Simulation summary

| Crystal | Space group | Functional | Result | measured |
|---|---|---|---|---|
| lithium aluminum disulfide (LiAlS2) | No. 33 | DD-r2SCANH | calculated bandgap energy 6.37 eV | - |
| HfTa2V6 | P-3m1 | GGA-PBE | crystal density 10.05 g/cm^3; E_compound − E_competing phases 24 meV/atom; energy of cohesion 6.17 eV/atom; total DOS at the Fermi energy 1.92 per eV per atom | - |
| U3CS | No. 63 | r²SCAN | weight gain in the first step of iron uptake 62.6 % | - |
| La4NiSnSb3 | No. 71 | r²SCAN | average volume per atom 31.9 Å³ per atom | - |
| OsBeSi | No. 129 | r²SCAN | total magnetic moment per atom 0.00 μB per atom | - |
| S2O3Cl4 | P-1 | r2SCAN+D4 | crystal density 2.25 g/cm^3; E_compound − E_competing phases 71 meV/atom | - |
| sodium niobium oxide (NaNbO3) | No. 10 | GGA-PBE | average volume per atom 13.2 Å³ per atom | NaNbO3 (Pbcm): volume 11.89 Å³/atom (diffraction) |
| AgInGeS4 | No. 82 | TASK | calculated TASK lowest direct band gap minus fundamental band gap 0.05 eV | - |
| NaAgC2 | P-6m2 | r²SCAN | formation energy per atom 0.40 eV/atom | - |
| WMo2Rh6Zn | No. 38 | r²SCAN | rigidity modulus 104 GPa; Young modulus 277 GPa | - |
| ThIrPtB | No. 153 | r²SCAN | formation energy per atom -0.91 eV/atom | - |
| La4AsP3 | No. 166 | r²SCAN | average volume per atom 28.4 Å³ per atom | - |
| MgMnMoO4 | No. 44 | r²SCAN | crystal density 5.07 g/cm^3; energy of cohesion 5.43 eV/atom | - |
| U5CAs2S2 | No. 12 | r²SCAN | average volume per atom 22.1 Å³ per atom | - |
| CsFeO2 | No. 92 | r2SCAN+U | average volume per atom 18.8 Å³ per atom | - |
| antiperovskite Mn3PtN | Pm-3m | r²SCAN | maximum magnetic moment on an individual atom 3.39 μ_B; magnetization 0.00 T; spin polarization ratio at the Fermi energy (absolute value) 0.0 %; min(E_non-FM) − EFM -109 meV per magnetic atom | - |